DFT results

| Crystal | Space group | System | Theory | Remark | Result | experiment |
|---|---|---|---|---|---|---|
| orthorhombic SiS2 | Ibam | -3% uniaxial strain along [100] | optPBE-vdW | - | V/N 25 Å³/atom | unstrained SiS2 (Ibam): volume = 24.96 Å³/atom (diffraction) |
| LiAlSe2 | I-42d | - | HSE06 hybrid DFT | - | V/N 23 Å³/atom | - |
| V2MoWO10 | P-4 | - | r2SCAN+D3(BJ) | not the ground state | theoretical band gap 0.9 eV | - |
| CaMg2Se3 | P-3m1 | - | r2SCAN meta-GGA | - | reciprocal of the direction-averaged inverse hole effective mass 0.438 m_e | - |
| LiAgSc2S4 | I-4 | - | r2SCAN+D3(BJ)-ATM | - | conduction-band effective mass 0.99 m_e | - |
| CdLaPt2Al2 | P-3m1 | - | r2SCAN meta-GGA | - | V/N 20 Å³/atom | - |
| LaCuS2 | P3m1 | P = 3 GPa | GGA-PBEsol | - | lowest zone-center optical phonon frequency (negative if imaginary) 85.93 cm^-1; ⟨ε_∞⟩ 9.222; polarization-averaged long-wavelength refractive index 3.037; refractive index difference n_e − n_o 0.003 | - |
| Pb6CdS7 | I4/mmm | - | LC-ωPBE | - | theoretical band gap 5.5 eV | - |
| V3Au2 | I4/mmm | - | GGA-PBEsol | - | formation energy per atom -0.1 eV per atom | - |
| Ba3Se2Te | P-3m1 | - | r2SCAN meta-GGA | - | lowest zone-center optical phonon frequency (negative if imaginary) 57.16 cm^-1; lattice thermal conductivity (κ_xx + κ_yy + κ_zz)/3 at 300 K 4.644 W/(m·K); κ_lat ⊥ c at 300 K 4.489 W/(m·K); κ_L along the c axis at 300 K 4.953 W/(m·K); directionally averaged lattice thermal conductivity at 300 K without isotope scattering 4.731 W/(m·K) | - |
| NiGe | P2_13 | lattice fixed to that of NiSi | GGA-PBEsol | - | lowest zone-center optical phonon frequency (negative if imaginary) 106.4 cm^-1 | - |
| CsAgCl2 | R-3m | - | r2SCAN meta-GGA | - | V/N 49 Å³/atom | CsAgCl2 (Cmcm): volume = 29.84 Å³/atom (diffraction) |
| CuAsSe | P-3m1 | - | r2SCAN meta-GGA | - | V/N 21 Å³/atom | CuAsSe (Pbcn): volume = 21.29 Å³/atom (diffraction) |
| KNaTeBr4Cl2 | C2 | - | HSE12 | - | V/N 36 Å³/atom | - |
| GaAlNP | Cc | - | GGA-PBEsol | - | Voigt–Reuss–Hill shear modulus 69.59 GPa; E_VRH 176.5 GPa; Poisson's ratio ν_H in the Hill approximation 0.268; Vickers hardness H_V from an empirical formula 10.51 GPa; longitudinal wave velocity of the polycrystalline aggregate 7.465 km/s | - |
| PdSe2 | P2_1/c | under biaxial strain of +2% in the (001) plane | r2SCAN+rVV10 | - | theoretical band gap 0.2 eV | unstrained PdSe2 (Pbca): band gap = 0.4 eV (thermal gap) |
| TiZrIn | I4mm | lattice fixed to that of ScZrIn | GGA-PBEsol | - | theoretical band gap 0.0 eV | - |
| Y3PdZn2 | P4/mmm | - | HISS | - | theoretical band gap 0.0 eV | - |
| WPt4Al3 | P4/mmm | - | r2SCAN+SOC | - | theoretical band gap 0.0 eV | - |
| CdZnSn2As4 | I-4 | P = 1.5 GPa | r2SCAN meta-GGA | - | dilatation ΔV/V -2.390 % | - |
| CaMnSn | P4/nmm | on the lattice of CaRhSn | v2-sregTM | - | theoretical band gap 0.0 eV | - |
| Mg2CdZnSe4 | Pmm2 | - | r2SCAN meta-GGA | - | conduction-band effective mass 0.17 m_e | - |
| GaAl3As2BiSb | Cm | - | SCAN | doubtful: it includes the strain energy of another functional's geometry | formation energy per atom -0.3 eV per atom | - |
| MgCdCa2O4 | R3m | - | GGA-PBEsol | - | theoretical E_g^dir 1.517 eV | - |
| Ti4ZnInO2 | P-6m2 | +2.4% (10-10) biaxial strain, out-of-plane dimension fixed | GGA-PBEsol | without LO-TO splitting | highest phonon wavenumber at q = 0 (without LO–TO splitting) 476 cm^-1 | - |
| Y2Si | I4/mcm | - | r2SCAN+rVV10+SOC | - | density of electronic states g(E) within roughly 0.2 eV on either side of the Fermi level 1.407 states/eV per atom | - |
| Hf2RhAu3 | P4mm | +0.5% uniaxial strain along [110] | GGA-PBEsol | without LO-TO splitting | highest phonon wavenumber at q = 0 (without LO–TO splitting) 170 cm^-1 | - |
| W4Se3S3Te2 | P1 | - | rVV10 | doubtful: it relaxed to a cell whose proportions differ from the given one's by over 8% | theoretical band gap 0.8 eV | - |
| Sr2PtO4 | Cmmm | - | r2SCAN+D3(BJ)-ATM | without LO-TO splitting | highest phonon wavenumber at q = 0 (without LO–TO splitting) 533 cm^-1 | - |
| Cu2SnS3 | Imm2 | under biaxial strain of -1% in the (001) plane | HSE06 hybrid DFT | - | V/N 20 Å³/atom | unstrained Cu2SnS3 (Cc): volume = 20.11 Å³/atom (diffraction) |
| In2Al4P3Bi3 | P3m1 | lattice fixed to that of In2Al4P3Sb3 | HISS+SOC | doubtful: the gap is so narrow that the bands may be crossed or inverted | theoretical E_g^dir 0.136 eV | - |
| Ca3ZnO4 | I4/mmm | - | GGA-PBEsol | - | V/N 13 Å³/atom | - |